DFT results

| crystal | space group | case | experimental value | functional | remark | result |
|---|---|---|---|---|---|---|
| B3Si | C2/m | point defect Hg_B (site 4 of 4), substituted fraction x = 1/48 | - | DFT (r2SCAN) | doubtful | substitutional energy 6.20 eV |
| (110) TiS surface | I41md | slab thickness = 11.3 Å | - | rev-vdW-DF2 | - | ionisation energy 3.52 eV |
| Sn2HgBi2 | P4/mbm | - | - | OFR2 | - | DOS within ~0.2 eV of E_F 0.467 states/eV per atom |
| UO3 | P212121 | - | UO3 (Pm-3m): volume = 17.82 Å³/atom (diffraction) | DFT-PBEsol | - | volume 13.2 Å³/atom |
| In2AlPSb2 | I-4m2 | point defect Ge_Al, substituted fraction x = 1/5 | - | DFT (r2SCAN) | - | lattice parameter a 4.395 Å; lattice constant c 18.76 Å; ⟨d_NN⟩ (dopant site, 4-fold coordination) 2.701 Å; atomic volume change ΔΩ/Ω_0 0.992 % |
| L12 Fe3Ga | - | - | Fe3Ga (Fm-3m): ordered moment = 2.5 μB (for Fe) | r2SCAN+rVV10 | - | DOS within ~0.4 eV of E_F 0.436 states/eV per atom; electron spin polarization in an energy window around E_F -45.73 %; maximum local spin moment 2.582 Bohr magnetons |
| CaMg3Nb2N6 | P1 | - | - | TPSS | - | directionally averaged hole effective mass (harmonic mean) 0.648 m₀; energy relative to the composition-weighted average of Ca2NbN3 and Mg2NbN3 in their C2/c forms 32.43 meV/atom |
| (001) IrRh8 surface | I4/mmm | slab thickness = 3.8 Å | - | hybrid DFT (HSE06) | - | theoretical bandgap 0.00 eV |
| Mn2Pt3Ni5 | P4/mmm | Pd substituting for Ni (site 2 of 3), 20% Pd | - | DFT-PBEsol | - | DOS within ~0.4 eV of E_F 1.255 states/eV per atom; electron spin polarization in an energy window around E_F -8.91 %; M_tot per cell 9.97 Bohr magnetons; maximum local spin moment 3.505 Bohr magnetons |
| Sc3Ir2Cu | P4/mmm | (110) surface, 6.7 Å film | - | DFT (r2SCAN) | - | WF 3.92 eV |
| La2ScTe2S2 | I4/mmm | point defect N_i^{0}, supercell of 35 atoms | - | DFT (LDA) | - | DOS within ~0.4 eV of E_F 0.356 states/eV per atom |
| (001) LaCrF6 surface | Fm-3m | slab thickness = 8.4 Å | - | hybrid DFT (HSE06) | - | ionisation energy 8.40 eV |
| NpSeO5 | - | 2D form | - | SOGGA | - | ionisation energy 5.45 eV |
| (101) V4SiSb2 surface | I4/mcm | slab thickness = 4.2 Å | - | DFT-PBEsol | - | E_surf 1.66 J/m^2 |
| WMo3S3Te5 | Pm | point defect S_Te^{0} (site 2 of 5), 24 atoms per supercell, pure elements as reference | - | hybrid DFT (HSE06) | doubtful: it includes the strain energy of another functional's geometry | formation energy E_f -0.72 eV |
| Fe2CoPt5Ni2 | P2/m | point defect V_Co^{0}, 40 atoms per supercell, pure elements as reference | - | DFT-PBEsol | - | formation energy E_f 1.14 eV |
| (100) Pb3S2Se surface | Immm | slab thickness = 6.3 Å | - | DFT (LDA) | - | WF 4.63 eV |
| Y8C3NS4 | R-3m | point defect V_S^{0} (site 1 of 2), 32 atoms per supercell, pure elements as reference | - | MACE-MPA-0 (machine-learned potential) | - | formation energy E_f 4.33 eV |
| AlSCl | P3m1 | sheet, 3 layers | - | HSE06+D3 | - | theoretical lowest direct bandgap 2.141 eV |
| HfNi6Sn | P4/mmm | point defect V_Hf^{0}, 32 atoms per supercell, pure elements as reference | - | SevenNet-l3i5 (machine-learned potential) | - | formation energy E_f 3.85 eV |
| Ti2GaC | R3m | - | - | SOGGA | doubtful: it includes the strain energy of another functional's geometry | formation energy from the elements -0.80 eV/atom |
| Pt3PdNi4 | P4mm | (110) surface, 7.6 Å film | - | DFT-PBEsol | - | E_surf 2.34 J/m^2 |
| (110) V3Cr2Ru surface | P4/mmm | slab thickness = 8.2 Å | - | hybrid DFT (HSE06) | - | DOS within ~0.2 eV of E_F 0.612 states/eV per atom |
| anti-CdI2-type Ti2O | P-3m1 | Bi substituting for Ti, 1 in 18 | - | PET-MAD-S 1.6 (machine-learned potential) | - | substitutional energy 3.03 eV |
| MgAgBi | F-43m | (110) surface, 16.4 Å film | - | HSEsol | - | theoretical bandgap 0.00 eV |
| angelellite (Fe4As2O11) | - | - | ordered moment = 4.37 μB (for Fe, neutron powder diffraction) | TM | not the ground state | maximum local spin moment 4.046 Bohr magnetons |
| (110) Mg4Rh5Ge surface | P4/mmm | slab thickness = 4.3 Å | - | PET-OMAD-S (machine-learned potential) | - | E_surf 1.52 J/m^2 |
| SrTiVO5 | C2/c | - | - | AM05 | - | DOS within ~0.4 eV of E_F 0.394 states/eV per atom; electron spin polarization in an energy window around E_F 60.73 %; maximum local spin moment 0.678 Bohr magnetons |
| Sc4CSb2 | I4/mmm | neutral H interstitial, 35-atom cell | - | DFT-PBEsol | - | DOS within ~0.4 eV of E_F 0.680 states/eV per atom |
| (110) LaSO surface | Cmce | slab thickness = 5.4 Å | - | DFT (r2SCAN) | - | mean nearest-neighbour (NN) spacing 2.152 Å; slab thickness between the outermost nuclei 4.497 Å; closest atom–atom distance 2.103 Å |
| MgAg2Zn | P4/mmm | - | MgAg2Zn (Fm-3m): volume = 16.78 Å³/atom (diffraction) | SG4 | - | volume 16.3 Å³/atom |
| (110) Mn3Pt2Ni5 surface | Pmmm | slab thickness = 4.2 Å | - | DFT (LDA) | - | net spin moment 1.50 μB/atom |